{"formula": "AsGaIn2P2", "sg": "P3m1", "xc": "DFT-PBEsol", "remark": "without LO-TO splitting", "top zone-centre optical mode [cm^-1]": 328}
{"formula": "BCCo4Sc2Si2", "sg": "Amm2", "xc": "AM05", "DOS near E_F (about ±0.2 eV) [states/eV per atom]": 0.449}
{"formula": "BaCCaF2O3", "sg": "P6_3/mmc", "xc": "r2SCAN+D4", "m_e* [m_0]": 1.09}
{"formula": "In2La5N2Y", "sg": "I4/mmm", "xc": "DFT (r2SCAN)", "atomic volume [A^3/atom]": 26.4}
{"formula": "AuPt2", "sg": "Fmmm", "xc": "MACE-MPA-0 (machine-learned potential)", "max. Γ phonon freq. (computed cell) [cm^-1]": 163.9}
{"formula": "C4MoTaTi2", "sg": "P2/m", "xc": "DFT-PBEsol", "atomic volume [A^3/atom]": 10.2}
{"formula": "In4PAs3", "sg": "Pmm2", "xc": "DFT (r2SCAN)", "lowest Γ-point phonon frequency excluding acoustic modes (imaginary reported as negative) [cm^-1]": 52.15, "κ_l,avg (300 K) [W m⁻¹ K⁻¹]": 28.80, "directionally averaged lattice thermal conductivity at 300 K without isotope scattering [W m⁻¹ K⁻¹]": 28.86}
{"formula": "Cl6RbRe", "sg": "R-3", "case": "-1% isotropic strain within the (10-10) plane", "xc": "SevenNet-0 (machine-learned potential)", "remark": "without LO-TO splitting", "top zone-centre optical mode [cm^-1]": 329}
{"formula": "NiAs-type BaO", "sg": "P63/mmc", "xc": "DFT (r2SCAN)", "atomic volume [A^3/atom]": 20.5}
{"formula": "CdMg3Te4", "sg": "Pmm2", "xc": "PET-OMat-S (machine-learned potential)", "atomic volume [A^3/atom]": 35.0}
{"formula": "Ba2ZnO3", "sg": "Pnma", "case": "on the lattice of Sr2ZnO3", "xc": "MACE-MPA-0+D3(BJ) (machine-learned potential)", "remark": "without LO-TO splitting", "top zone-centre optical mode [cm^-1]": 549}
{"formula": "1T-niobium ditelluride", "case": "uniaxial strain ∥ [1-100]: -1.5%", "xc": "DFT (LDA)", "DOS near E_F (about ±0.2 eV) [states/eV per atom]": 0.684, "⟨v_F⟩ [10⁵ m/s]": 4.313}
{"formula": "Cd4STe4Zn", "sg": "R3m", "case": "-0.5% isotropic strain within the (11-20) plane", "xc": "PET-MAD-S 1.6 (machine-learned potential)", "remark": "without LO-TO splitting", "top zone-centre optical mode [cm^-1]": 270}
{"formula": "Ir3Ru", "sg": "Cmmm", "xc": "PET-MAD-S 1.6 (machine-learned potential)", "formation energy per atom [eV atom⁻¹]": -0.02}
{"formula": "GaTi2", "sg": "P-62m", "xc": "DFT (r2SCAN)", "formation energy per atom [eV atom⁻¹]": -0.32, "experimental value": "GaTi2 (P63/mmc): formation enthalpy = -117 kJ/mol, or -0.404 eV per atom (give or take 0.015, by high-temperature direct synthesis calorimetry)"}
{"formula": "Cd2S3TeZn2", "sg": "R3m", "xc": "HISS+SOC", "m_e* [m_0]": 0.17}
{"formula": "Mo3Pt2W3", "sg": "P-4m2", "xc": "hybrid DFT (HSE06)", "DOS near E_F (about ±0.2 eV) [states/eV per atom]": 0.650}
{"formula": "BaPbHf2O6", "sg": "Cm", "xc": "vdW-DF3-opt1", "m_e* [m_0]": 0.55}
{"formula": "AlGaGe2Nb5Ta3", "sg": "P1", "xc": "vdW-DF2", "DOS near E_F (about ±0.4 eV) [states/eV per atom]": 0.746, "mixing energy relative to Ta8AlGaGe2 and Nb8AlGaGe2 in the P422 structure [meV/atom]": -2.12}
{"formula": "cobalt monosilicide", "sg": "Pnma", "case": "+2.4% isotropic strain within the (001) plane", "xc": "MACE-MPA-0 (machine-learned potential)", "strain energy per atom [meV/atom]": 11.96, "⟨σ_∥⟩ (tension positive) [GPa]": 6.711}
{"formula": "Si2Sn", "sg": "I4_1/amd", "xc": "r2SCANh", "theoretical band gap E_g [eV]": 0.69}
{"formula": "Hf3O8V", "sg": "Immm", "xc": "DFT (r2SCAN)", "formation energy per atom [eV atom⁻¹]": -3.42}
{"formula": "As3Mg2PPb2", "sg": "C2", "xc": "MGGAC", "direction-averaged hole mass m_h (harmonic mean) [m_0]": 0.224}
{"formula": "Co2PtTi", "sg": "P4/mmm", "xc": "hybrid DFT (HSE06)", "remark": "doubtful", "theoretical band gap E_g [eV]": 0.00}
{"formula": "CsIO6Pt", "sg": "P312", "xc": "DFT (r2SCAN)", "atomic volume [A^3/atom]": 17.8}
{"formula": "CuGaGe", "sg": "F-43m", "xc": "hybrid DFT (HSE06)", "formation energy per atom [eV atom⁻¹]": 0.03}
{"formula": "AuC2Hf4Si", "sg": "P-6m2", "xc": "DFT (LDA)", "formation energy per atom [eV atom⁻¹]": -0.83}
{"formula": "SrAuSn", "sg": "P63/mmc", "xc": "DFT (r2SCAN)", "theoretical density [g/cm3]": 7.918, "mean nearest-neighbour (NN) spacing [Å]": 2.987, "length of lattice vector a [Å]": 4.735, "c-axis length [Å]": 8.713, "mean Sr-site bond distance (CN = 12) [Å]": 3.495}
{"formula": "CaCo2NSi2", "sg": "I4/mmm", "xc": "MACE-MPA-0 (machine-learned potential)", "remark": "without LO-TO splitting", "top zone-centre optical mode [cm^-1]": 716}
{"formula": "GeS5Sr4", "sg": "I4", "case": "under an applied pressure of 2 GPa", "xc": "HSE12", "theoretical band gap E_g [eV]": 3.31}
{"formula": "Ga4GeSe2Si", "sg": "I-4", "xc": "r2SCAN+D3(BJ)", "m_e* [m_0]": 0.08}
{"formula": "F2NaO2", "sg": "C2/m", "xc": "DFT-PBEsol", "DOS near E_F (about ±0.2 eV) [states/eV per atom]": 0.431}